Calculated properties

With PBEsol, we obtain for ordered In0.5Al0.25Ga0.25N (space group Pm, No. 6) (2 + 2 superlattice) a V/N of 13 Å³ per atom.
Calculations on A-type Y2O3 (space group P-3m1) with r2SCAN yield a computed electronic band gap of 4.7 eV. Experiment gives Y2O3 (Ia-3) a band gap of 5.6 eV (approximate).
With LAK, we obtain for MgInNb6 (space group Pm-3) (1 + 1 superlattice) a computed electronic band gap of 0.0 eV.
Calculations on ordered MgTe0.5Se0.5 (space group P4/nmm, No. 129) (2 + 2 superlattice) with PBEsol yield a V/N of 24 Å³ per atom.
Calculations on ordered Sn0.5Ge0.5S1.5Se0.5 (space group P3m1, No. 156) (2 + 2 superlattice) with PBE+D3(BJ) yield a V/N of 22 Å³ per atom.
With SevenNet-0 (machine-learned potential), we obtain for LaCeCu2Sn2 (space group P-3m1, No. 164) (1 + 1 superlattice) a V/N of 24 Å³ per atom.
Calculations on an atomically thin sheet of GaSe (two layers, turned 180°, Se over a hollow) with LDA yield an ionisation energy of 5.7 eV.
Calculations on ordered Ta0.5Nb0.5MoS4 (space group Pm, No. 6) (1 + 1 superlattice) with r²SCAN+D3(BJ) yield a mean bond length at the Nb site for 6-fold coordination of 2.450 Å and a mean bond length at the Ta site for 6-fold coordination of 2.444 Å.
Calculations on an atomically thin sheet of BiSbSe3 (two layers, parallel, Se over a deeper Se) with SevenNet-l3i5+D3(BJ) (machine-learned potential) yield an interlayer binding energy Eb of the two sheets of 0.397 J/m².
With PBEsol, we obtain for Ba2F2BrCl (space group P21/m, No. 11) (2 + 2 superlattice) a static dielectric constant of 9.
With vdW-DF-cx, we obtain for Cu a computed electronic band gap of 0.0 eV. In experiments on it, the band gap is 0 eV (a metal, no gap).
With vdW-DF-cx, we obtain for ZrTaSi2 (space group Pmn21) a V/N of 16 Å³ per atom.
Calculations on an atomically thin sheet of HfSTe (two layers, parallel, S over a hollow) with r2SCAN yield an ionisation energy of 5.4 eV.
With r2SCAN, we obtain for NaCl a computed electronic band gap of 6.0 eV. As measured, it has a band gap of 9.0 eV.
Calculations on an atomically thin sheet of ScSbSe2Te (two layers, turned 180°, Te over Se) with LDA (remark: doubtful) yield an ionisation energy of 4.2 eV.
With PBE, we obtain for MnCdAsI (space group P3m1, No. 156) a magnetization M of 1.1 μ_B/atom.
With HSE03, we obtain for a sheet of MoS2 (two layers, parallel, S over S) a computed electronic band gap of 2.0 eV.
Calculations on KGeSb (space group P63mc, No. 186) with TPSS yield a V/N of 32 Å³ per atom.
With PET-OMat-S (machine-learned potential), we obtain for Co6AgIr (space group P-6m2) (1 + 1 superlattice) an E_form of 0.2 eV/atom.
With r²SCAN+D3(BJ), we obtain for an atomically thin sheet of ZnIn2S4 (two layers, turned 180°, S over a deeper S) (remark: doubtful) a density of states within about 0.2 eV of the Fermi energy of 0.130 states/eV per atom.
Calculations on NiIr (space group P4/mmm, No. 123) (1 + 1 superlattice) with PBE yield a computed electronic band gap of 0.0 eV.
With PBE, we obtain for Li2SrTa2O7 (space group I4/mmm) a V/N of 12 Å³ per atom. As measured, it has a volume of 11.83 Å³/atom (diffraction).
Calculations on 2H-BaMnO3 (space group P63/mmc, No. 194) with r2SCAN (remark: not the ground state) yield a highest spin magnetic moment among all atomic sites of 2.810 Bohr magnetons. In the lab, BaMnO3 (P63/mmc) shows an ordered moment of 1.31 μB (for Mn, 1.7 K, neutron powder diffraction).
Calculations on Nb6InPt (space group P-4m2, No. 115) (2 + 2 superlattice) with rev-vdW-DF2 yield a density of states within about 0.4 eV of the Fermi energy of 1.030 states/eV per atom.
With PBE+D3(BJ), we obtain for AlAsS2Se2 (space group P-4) an effective mass of electrons of 0.72 m_0.
With SevenNet-l3i5 (machine-learned potential), we obtain for HfScN2 (space group P4/mmm, No. 123) (1 + 1 superlattice) a G_VRH of 131.6 GPa, a polycrystalline Young's modulus (Hill) of 333.4 GPa, a νH of 0.267, a speed of sound (longitudinal, polycrystalline) of 6.752 km s⁻¹, a transverse acoustic velocity vT in polycrystalline form of 3.808 km s⁻¹ and a ΘD (elastic) of 558.6 K.
Calculations on Sn4SSeTe2 (space group Pm) with r²SCAN+rVV10 yield an effective mass of electrons of 0.23 m_0.
Calculations on an atomically thin sheet of CdI2 (two layers, turned 180°, I over a deeper I) with PBE+D3(BJ) yield an ionisation energy of 6.2 eV.
Calculations on Ge2N2O (space group Cmc21, No. 36) with LDA yield a V/N of 14 Å³ per atom. Measurements on it find a volume of 13.68 Å³/atom (diffraction).
With PBEsol, we obtain for ordered Na0.5Li0.5Se (space group P63/mmc, No. 194) a directionally averaged hole effective mass (harmonic mean) of 0.649 m_0.
Calculations on ZnSnSe2 (space group Pm, No. 6) with PBEsol yield a V/N of 26 Å³ per atom.
Calculations on an atomically thin sheet of WSTe with optB86b-vdW (remark: doubtful) yield an ionisation energy of 4.5 eV.